First-principles data

With LDA, we obtain for Pb2Cd2SnSe5 (space group R-3m) a hole eff. mass (directional harmonic avg.) of 0.394 m₀.
With MGGAC, we obtain for Zr3S5Te (space group P31m) a hole eff. mass (directional harmonic avg.) of 0.479 m₀.
With TPSS, we obtain for BaMgY2O5 (space group Immm) (remark: doubtful) a hole eff. mass (directional harmonic avg.) of 1.416 m₀.
With TASK, we obtain for TaVMo2O11 (space group R3m) (remark: doubtful) a hole eff. mass (directional harmonic avg.) of 2.729 m₀.
Calculations on InGa5Se2S4 (space group Cm) with rVV10 yield a hole eff. mass (directional harmonic avg.) of 0.223 m₀.
With r²SCAN, we obtain for Cu3VSeS3 (space group R3m) a hole eff. mass (directional harmonic avg.) of 0.685 m₀ and a Cu3VSe4–Cu3VS4 mixing energy (P-43m endmembers as reference) of -2.03 meV atom⁻¹.
Calculations on BiScO3 (space group R3c) with LDA (remark: doubtful) yield a hole eff. mass (directional harmonic avg.) of 1.909 m₀.
With r²SCAN, we obtain for RbYTlInI6 (space group R3) a hole eff. mass (directional harmonic avg.) of 1.210 m₀, an isotropic shear modulus μ (Hill approximation) of 2.43 GPa, an isotropic Young's modulus in the Voigt–Reuss–Hill (VRH) scheme of 6.82 GPa, a C11 of 16.14 GPa, a C12 of 13.26 GPa and a C13 of 9.75 GPa.
With HSE06+D3(BJ), we obtain for CuSO4 (space group P21/m) (remark: not the ground state) a hole eff. mass (directional harmonic avg.) of 2.105 m₀ and a largest local magnetic moment (spin contribution) of 0.753 μ_B. In the lab, CuSO4 (Pnma) shows an ordered moment of 1 μB (for Cu, roughly, by neutron diffraction).
With HSE06, we obtain for AgLaCdF6 (space group P-6) (remark: doubtful) a hole eff. mass (directional harmonic avg.) of 8.776 m₀.
Calculations on ScInN2 (space group Pmc2_1) with PBEsol yield a hole eff. mass (directional harmonic avg.) of 1.590 m₀, an isotropic shear modulus μ (Hill approximation) of 43.76 GPa, an isotropic Young's modulus in the Voigt–Reuss–Hill (VRH) scheme of 118.8 GPa, a Poisson's ratio νH in the Hill approximation of 0.358 and a longitudinal sound speed in the polycrystalline material of 6.113 km s⁻¹.
With HSE06, we obtain for Na2AgTl3S6 (space group C2/m) a hole eff. mass (directional harmonic avg.) of 0.472 m₀ and a Γ-point frequency of the computational cell's topmost phonon branch of 267.7 cm^-1.
Calculations on Sr2B4SnPbS12 (space group P-1) with PBEsol+D3(BJ) yield a hole eff. mass (directional harmonic avg.) of 0.773 m₀.
Calculations on NbSe2Cl2 (space group P-1) with LDA (remark: doubtful) yield a hole eff. mass (directional harmonic avg.) of 2.208 m₀.
Calculations on Ga2TeS (space group P2/m) with r2SCAN+D3(BJ) yield a hole eff. mass (directional harmonic avg.) of 0.301 m₀.
Calculations on Ga2Al3PAs4 (space group Imm2) with PBEsol (remark: doubtful: it relaxed to a cell whose proportions differ from the given one's by over 8%) yield a hole eff. mass (directional harmonic avg.) of 0.203 m₀.